DFT results

Compound  Space group  Case  Method  Remark  Result  experiment
ZnAu2At4  P-42m, No. 111  -  HSE06 hybrid DFT  -  computed maximum gap around the Fermi energy 0.985 eV; computed HOMO-LUMO energy gap ΔEHL 0.985 eV  -
HfCs2BrI5  I4mm, No. 107  bromine-site tellurium (Te_{Br}), 1 in 4  OFR2  -  computed maximum gap around the Fermi energy 1.690 eV; computed HOMO-LUMO energy gap ΔEHL 0.000 eV  -
Ga2S2Te  I4_1md, No. 109  gallium-site niobium (Nb_{Ga}), 1 in 16  HSE06 hybrid DFT  -  computed maximum gap around the Fermi energy 1.721 eV; computed HOMO-LUMO energy gap ΔEHL 1.721 eV; net spin magnetization integrated over the cell 2 μ_B; highest spin magnetic moment among all atomic sites 1.279 μ_B  -
HfZrTi2S8  -  Sc substituting for Ti in a sheet, 1 in 6  HSE06 hybrid DFT  -  computed maximum gap around the Fermi energy 1.364 eV; computed HOMO-LUMO energy gap ΔEHL 0.000 eV  -
BaAgAuS2  C2/m  Cu substituting for Au, 1 in 6  MS1  -  computed maximum gap around the Fermi energy 1.008 eV; computed HOMO-LUMO energy gap ΔEHL 1.008 eV  -
Mn3Nb6O11  P-3m1, No. 164  neutral argon in an interstitial position (Ar_{i}), 40-atom cell  GW (G₀W₀@r²SCAN)  not the ground state  computed maximum gap around the Fermi energy 0.940 eV; computed HOMO-LUMO energy gap ΔEHL 0.940 eV  -
Ge2Si  C2, No. 5  silicon-site aluminum (Al_{Si}) (next to 2 Ge and 2 Si), 1 in 16  DFT-LDA  -  computed maximum gap around the Fermi energy 0.617 eV; computed HOMO-LUMO energy gap ΔEHL 0.000 eV  -
Al5InP2As4  P1, No. 1  neutral antisite indium on the aluminum sublattice (In_{Al}) (site 4 of 5), 24-atom cell  DFT (PBEsol)  -  computed maximum gap around the Fermi energy 1.521 eV; computed HOMO-LUMO energy gap ΔEHL 1.521 eV  -
Bi2MnMgS4Cl2  C2/m, No. 12  -  r²SCAN+rVV10  not the ground state  computed maximum gap around the Fermi energy 1.499 eV; computed HOMO-LUMO energy gap ΔEHL 1.499 eV  -
rock-salt MgSe  Fm-3m  Ca substituting for Mg, 1 in 27  DD-r²SCANH  -  computed maximum gap around the Fermi energy 3.531 eV; computed HOMO-LUMO energy gap ΔEHL 3.531 eV  undoped MgSe (zinc blende, F-43m): band gap = 4.05 eV (300 K)
ordered ZnS0.125Se0.875  P3m1, No. 156  selenium-site phosphorus (P_{Se}) (site 3 of 7), 1 in 21  r2SCAN meta-GGA  -  computed maximum gap around the Fermi energy 1.748 eV; computed HOMO-LUMO energy gap ΔEHL 0.000 eV  -
CsNiC2N2Br  I4/mmm  neutral Ni-on-Br antisite, 28-atom cell  DSH  -  computed maximum gap around the Fermi energy 2.466 eV; computed HOMO-LUMO energy gap ΔEHL 2.466 eV; net spin magnetization integrated over the cell 5 μ_B; highest spin magnetic moment among all atomic sites 1.808 μ_B  -
CuC4N2H4Cl2  -  free-standing 2D crystal  SCAN+rVV10  -  computed maximum gap around the Fermi energy 1.524 eV; computed HOMO-LUMO energy gap ΔEHL 1.524 eV  -
SiO2  P6_322, No. 182  -  evGW@r²SCAN  -  computed maximum gap around the Fermi energy 9.578 eV; computed HOMO-LUMO energy gap ΔEHL 9.578 eV  SiO2 (phase not stated): band gap = 9.0 eV (indirect)
Cu2MnSiSe4  Pmn21  Co substituting for Cu, 1 in 8  r²SCANh  -  computed maximum gap around the Fermi energy 1.526 eV; computed HOMO-LUMO energy gap ΔEHL 1.526 eV; net spin magnetization integrated over the cell 22 μ_B; highest spin magnetic moment among all atomic sites 4.507 μ_B  -
gamma-GaSe  R3m, No. 160  gallium-site beryllium (Be_{Ga}) (site 1 of 2), 1 in 14  HSE06+D3(BJ)  -  computed maximum gap around the Fermi energy 1.518 eV; computed HOMO-LUMO energy gap ΔEHL 0.000 eV  undoped GaSe (R3m): band gap = 2.0 eV
Sn3TiS8  P-3m1, No. 164  -  r²SCAN+D3(BJ)  -  computed maximum gap around the Fermi energy 0.777 eV; computed HOMO-LUMO energy gap ΔEHL 0.777 eV  -
In3Al2NP4  Cm  -  HSE06 hybrid DFT  -  computed maximum gap around the Fermi energy 0.818 eV; computed HOMO-LUMO energy gap ΔEHL 0.818 eV  -
Cs3KS2  P-4m2  neutral Cs-on-K antisite, 24-atom cell  GW (G₀W₀@HSE06)  -  computed maximum gap around the Fermi energy 3.494 eV; computed HOMO-LUMO energy gap ΔEHL 3.494 eV  -
ordered Ga0.75Al0.25Sb  C222_1, No. 20  antimony-site germanium (Ge_{Sb}) (next to 4 Ga), 1 in 16  HSE06 hybrid DFT  -  computed maximum gap around the Fermi energy 0.964 eV; computed HOMO-LUMO energy gap ΔEHL 0.000 eV  -
γ-Y2Si2O7  P21/c  Ga substituting for Si, 1 in 8  HSE06 hybrid DFT  -  computed maximum gap around the Fermi energy 4.639 eV; computed HOMO-LUMO energy gap ΔEHL 1.889 eV; net spin magnetization integrated over the cell 1 μ_B; highest spin magnetic moment among all atomic sites 0.785 μ_B  -
ilmenite-type ZnGeO3  R-3, No. 148  zinc-site selenium (Se_{Zn}), 1 in 8  r²SCAN+rVV10  -  computed maximum gap around the Fermi energy 1.587 eV; computed HOMO-LUMO energy gap ΔEHL 1.314 eV  -
Zn3Mg3S2Te4  P1, No. 1  magnesium-site copper (Cu_{Mg}) (next to 2 S and 2 Te), 1 in 9  HLE16  -  computed maximum gap around the Fermi energy 2.001 eV; computed HOMO-LUMO energy gap ΔEHL 0.323 eV  -
Sr2TlSbO6  R-3  neutral H interstitial, 30-atom cell  BLYP+D3  -  computed maximum gap around the Fermi energy 1.014 eV; computed HOMO-LUMO energy gap ΔEHL 0.000 eV  -
CdBr2  -  Tl substituting for Cd in a sheet, 1 in 12  HSE06 hybrid DFT  -  computed maximum gap around the Fermi energy 2.228 eV; computed HOMO-LUMO energy gap ΔEHL 0.847 eV; net spin magnetization integrated over the cell 1 μ_B; highest spin magnetic moment among all atomic sites 0.322 μ_B  -
WZ InP  -  indium-site sodium (Na_{In}), 1 in 18  r²SCAN+rVV10  doubtful: the moment doesn't fit the electron count, so bands are partly filled on this k-mesh  computed maximum gap around the Fermi energy 0.956 eV; computed HOMO-LUMO energy gap ΔEHL 0.000 eV  InP (P63mc): band gap = 1.42 eV (nanostructure, 300 K, photoluminescence)
Zn2CdTe3  P3m1, No. 156  neutral tellurium monovacancy (V_{Te}) (site 2 of 6), 36-atom cell  HSE06 hybrid DFT  -  computed maximum gap around the Fermi energy 1.744 eV; computed HOMO-LUMO energy gap ΔEHL 1.744 eV  -
β-TeO3  -  tellurium-site yttrium (Y_{Te}), 1 in 8  HSE06 hybrid DFT  -  computed maximum gap around the Fermi energy 1.709 eV; computed HOMO-LUMO energy gap ΔEHL 0.128 eV; net spin magnetization integrated over the cell 3 μ_B; highest spin magnetic moment among all atomic sites 0.353 μ_B  undoped TeO3 (VF3-type rhombohedral (phase I, beta-TeO3), R-3c): band gap = 3.25 eV (powder)
ilmenite-type LiNbO3  R-3  Se substituting for Nb, 1 in 8  r²SCAN+D3(BJ)-ATM  -  computed maximum gap around the Fermi energy 2.379 eV; computed HOMO-LUMO energy gap ΔEHL 0.722 eV  undoped LiNbO3 (R3c): optical gap = 3.7 eV (single crystal)
spinel Ni2GeO4  -  -  DD-RSH-CAM  -  computed maximum gap around the Fermi energy 4.588 eV; computed HOMO-LUMO energy gap ΔEHL 4.588 eV; highest spin magnetic moment among all atomic sites 1.836 μ_B  ordered moment = 2.2 μB (spinel, for Ni, neutron diffraction)
GaSc3O6  Cmc2_1, No. 36  gallium-site cadmium (Cd_{Ga}), 1 in 4  HSE06 hybrid DFT  -  computed maximum gap around the Fermi energy 4.477 eV; computed HOMO-LUMO energy gap ΔEHL 0.637 eV; net spin magnetization integrated over the cell 1 μ_B; highest spin magnetic moment among all atomic sites 0.472 μ_B  -
MgCaLiSiN3  C2/m, No. 12  nitrogen-site sulfur (S_{N}) (4-fold site), 1 in 12  r²SCAN+rVV10  -  computed maximum gap around the Fermi energy 2.326 eV; computed HOMO-LUMO energy gap ΔEHL 0.744 eV  MgCaLiSiN3 (C2/m): band gap = 4.6 eV (powder, doped, UV/vis reflectance edge)